Within DFT (LDA), Zn5Se2Te3 in I-4m2 (-3% uniaxial strain along [001]) is found to have a volume of 25.3 Å³/atom.

Within DFT-PBE, cubic InBSF4 in F-43m (on the lattice of InBSeF4) is found to have an average nearest-neighbor distance of 1.886 Å and a S-site bond length averaged over the 20 nearest neighbours of 3.108 Å.

trigonal In2AlP3 in P3m1 (on the lattice of In2AlAs3) was studied in DFT-PBEsol, where its computed min. direct gap equals 0.560 eV.

Within MACE-MPA-0+D3(BJ) (machine-learned potential), trigonal La5LuO9 in P3m1 is found to have an E_form of -3.68 eV/atom.

monoclinic Hf2WTiO8 in Pm (-2.4% biaxial strain in the (001) plane) was studied in DFT (r2SCAN), where its magnetic moment equals 0.12 μB/atom.

trigonal ordered Ga0.5Al0.5N in P3m1 (-1.5% uniaxial strain along [11-20]) was studied in DFT (LDA), where its average strain perpendicular to the loading direction equals 0.369 %.

MoRu in P4/mmm (on the lattice of TaRu) was studied in r²SCAN+rVV10, where its electronic density of states near the Fermi level (within about 0.2 eV) equals 1.595 states/eV per atom and its ⟨vF⟩ equals 4.046 10⁵ m/s.

Within hybrid DFT (HSE06), MgCd5S6 in P31m (+3% uniaxial strain along [0001]) is found to have a computed band gap of 2.24 eV.

Within DFT-PBEsol, PtCu in C2/m (R-3m order) is found to have a unit-cell parameter a of 4.672 Å, a lattice parameter b of 2.697 Å, a length of lattice vector c of 4.531 Å, a density of 16.02 g/cm³ and an average nearest-neighbor distance of 2.636 Å. When PtCu (rhombohedral mineral, R-3m) is measured, the density is 15.63 g/cm³ (calculated from X-ray cell).

anatase (titanium(IV) oxide) was studied in GW (G0W0 from PBE), where its computed band gap equals 3.58 eV. In experiments on it, the band gap is 3.2 eV (anatase).

Within DFT (r2SCAN), B19 TiPd in Pmma (+1.5% uniaxial strain along [010]) (remark: without LO-TO splitting) is found to have a highest-frequency Γ mode without LO–TO splitting of 241 cm^-1.

LaLiGa3 in I-4m2 was studied in DFT (LDA), where its E_form equals -0.59 eV/atom.

Within DFT-PBE, Cd2SnGeO6 in R3 (-0.5% biaxial strain in the (0001) plane) is found to have an ε⊥ (normal to the (0001) plane) of 0.498 %.

Within DFT-PBEsol, triclinic Na4CuPdF8 in P-1 (+1.6% biaxial strain in the (100) plane) is found to have a magnetic moment of 0.07 μB/atom.

Within DFT-PBE, tetragonal FeCo2 in I4/mmm is found to have an electronic density of states near the Fermi level (within about 0.2 eV) of 0.790 states/eV per atom, a ⟨vF⟩ of 3.748 10⁵ m/s, a spin polarization around the Fermi energy of -55.22 % and a highest spin moment of any atom of 2.576 μ_B.

Within DFT (LDA), Al2SeS in P-6m2 (-3.6% biaxial strain in the (0001) plane, other dimensions held) is found to have a computed min. direct gap of 2.266 eV.

Within DFT-PBEsol, cubic CsPbBr3 in Pm-3m (-1.6% uniaxial strain along [111]) is found to have a volume of 42.0 Å³/atom. Experimentally, unstrained CsPbBr3 (Pm-3m) has a volume of 40.45 Å³/atom (diffraction).

orthorhombic CsAu2Cl3 in Cmcm was studied in DFT (r2SCAN), where its computed band gap equals 2.23 eV.

Within DFT-PBE, rhombohedral Ga7Te10 in R32 (-2% biaxial strain in the (0001) plane) is found to have a hole effective mass (harmonic mean over directions) of 1.926 mₑ, a strain energy of 3.529 meV per atom and an average in-plane normal stress (+ tensile, − compressive) of -0.769 GPa.

monoclinic InAlPBi in Pm was studied in DFT (LDA) (remark: without LO-TO splitting), where its highest-frequency Γ mode without LO–TO splitting equals 364 cm^-1.

Within rSCAN, triclinic TaNbO5 in P1 (P1 order with 67% unlike pairs) (remark: doubtful: it includes the strain energy of another functional's geometry) is found to have an E_form of -2.93 eV/atom.

stishovite (silicon(IV) oxide) in P42/mnm (at 9 GPa) was studied in DFT-PBEsol, where its computed min. direct gap equals 5.622 eV. In experiments on SiO2 (P42/mnm) at ambient pressure, the optical gap is 8.75 eV (single crystal, 290 K, optical absorption threshold).

hexagonal niobium(III) nitride (NbN) in P63mc was studied in DFT-PBEsol, where its electronic density of states near the Fermi level (within about 0.2 eV) equals 0.296 states/eV per atom and its ⟨vF⟩ equals 3.337 10⁵ m/s.

Within DFT-PBE, orthorhombic ordered TiSe0.5S0.5 in Imm2 (+1.5% biaxial strain in the (100) plane, other dimensions held) (remark: doubtful) is found to have an electronic density of states near the Fermi level (within about 0.2 eV) of 0.216 states/eV per atom.